DFT results

Task: estimate the MACE-MPA-0 (machine-learned potential) result for Cd3Mg (space group No. 166).
Answer: formation energy -0.03 eV/atom
In experiments on Cd3Mg (P63/mmc), the formation enthalpy is -20.8 kJ/mol (298 K).

Task: estimate the DFT (LDA) result for Cd2Mg2S3Se (space group No. 25).
Answer: m_e* 0.17 mₑ

Task: estimate the DFT (LDA) result for a 2D sheet of PbS6Ta2.
Answer: density of states within about 0.2 eV of the Fermi energy 0.293 states/eV per atom

Task: estimate the DFT-PBEsol result for zincblende zinc sulfide (uniaxial strain ε = +2% along [111]).
Answer: a-axis lattice constant 5.378 Å, density ρ 4.162 g/cm3, mean nearest-neighbor separation 2.325 Å, smallest first-neighbour distance of zinc 2.325 Å, longest Zn–X distance (X = first-shell neighbor) 2.340 Å and average strain perpendicular to the loading direction -0.472 %
In the lab, unstrained ZnS (sphalerite, F-43m) shows a density of 4.1 g/cm³. In the lab, unstrained ZnS (zinc blende, F-43m) shows a = 5.43 Å.

Q: What does DFT-PBEsol give for a 2D sheet of MoSe3TeV?
A: The density of states within about 0.2 eV of the Fermi energy is 0.675 states/eV per atom.

Q: What does DFT-PBE give for Ta2O5 (tantalum pentoxide) (space group No. 55)?
A: The relative energy E_rel (reference: Pmm2 structure) is 12.80 meV/atom.

Q: What does MACE-MPA-0 (machine-learned potential) give for Ge2IrMo (space group No. 4) (ε_biax = -2.4% in the (001) plane, all other strains zero)?
A: The strain energy is 20.60 meV/atom and the mean in-plane stress σ_∥ (positive = tensile) is -10.00 GPa.

Task: estimate the CHGNet 0.3.0 (machine-learned potential) result for HgK2O2 (space group No. 139) (-2% biaxial strain parallel to (110)).
Answer: volume 22.3 Å^3/atom
Experiment gives unstrained HgK2O2 (I4/mmm) a volume of 21.47 Å³/atom (diffraction).

Q: What does rVV10 give for MgO (space group P4/mmm)?
A: The volume is 15.9 Å^3/atom.
In experiments on MgO (Fm-3m), the volume is 9.35 Å³/atom (300 K, diffraction).

Q: What does MACE-MPA-0 (machine-learned potential) give for TiMnFe4 (space group P-6m2)?
A: The formation energy is -0.11 eV/atom.

Q: What does DFT-PBE give for Sc3InN4 (space group C2/m) (at 4.5 GPa)?
A: The a-axis lattice constant is 10.60 Å, the b-axis length is 3.215 Å, the lattice parameter c is 5.549 Å, the density ρ is 5.449 g/cm3, the mean nearest-neighbor separation is 2.228 Å and the smallest first-neighbour distance of scandium is 2.207 Å.

Q: What does MACE-MPA-0 (machine-learned potential) give for L12 Pd3Ti (space group No. 221) (cell parameters taken from TiZn3)?
A: The Hill shear modulus is 95.09 GPa, the Hill-averaged Young's modulus is 244.5 GPa, the C11 is 291.7 GPa, the C12 is 139.3 GPa, the C44 is 110.2 GPa and the Poisson's ratio (Hill) is 0.286.